Computed values

Formula, Space group, Case, Functional, Remark, Result, lab value
Na2CoFeF6, C2/m, -, PBEsol, -, maximum local spin moment 3.765 μ_B, -
monoclinic H2InFeO4, Pm, -, PBE+U, doubtful, harmonic average of the effective mass of holes over crystal directions 1.813 mₑ, -
hexagonal KGaSSe, P-6m2, -, rVV10, without LO-TO splitting, highest-frequency Γ mode without LO–TO splitting 331 cm⁻¹, -
GeSi3, C2, -4.5% biaxial strain in the (001) plane, MACE-MPA-0 (machine-learned potential), without LO-TO splitting, highest-frequency Γ mode without LO–TO splitting 458 cm⁻¹, "Si0.75Ge0.25 (diamond-type random alloy, Fd-3m): highest zone-centre phonon = 502 cm⁻¹ (film, 300 K, Raman scattering)"
CoPtGeSi, Pmn21, -, MACE-MPA-0 (machine-learned potential), -, incompressibility 163 GPa, -
monoclinic SnGe6SeTe6, Cm, -, PBE, -, harmonic average of the effective mass of holes over crystal directions 0.265 mₑ, -
monoclinic ordered Al0.4Sc0.6N, C2/m, -, MACE-MPA-0 (machine-learned potential), -, cell volume per atom 10.3 Å3/atom, -
B2 CoFe, Pm-3m, -, PW91, -, "near-Fermi-level density of states (DOS, window half-width ≈ 0.2 eV) 0.750 states/eV per atom; average vF 3.769 10⁵ m/s; DOS spin polarization near EF -57.89 %; maximum local spin moment 2.756 μ_B", "ordered moment = 3 μB (B2, for Fe, ordered alloy, approximate value, polarised neutron diffraction)"
hexagonal LaCrZn4, P-62m, -, PBE, -, cell volume per atom 19.1 Å3/atom, -
monoclinic dilead molybdate, C2/m, under uniaxial strain of +2% in the [010] direction, revPBE, doubtful, CBM effective mass 1.16 mₑ, -
monoclinic nickel phosphorus trisulfide, C2/m, -, r²SCAN, -, maximum local spin moment 1.382 μ_B, "ordered moment = 1.05 μB (for Ni, by neutron diffraction)"
orthorhombic ordered Zr0.25Ti0.75O2, Cmmm, +4.5% shear deformation between [100] and [010], GFN1-xTB (tight binding), without LO-TO splitting, highest-frequency Γ mode without LO–TO splitting 679 cm⁻¹, -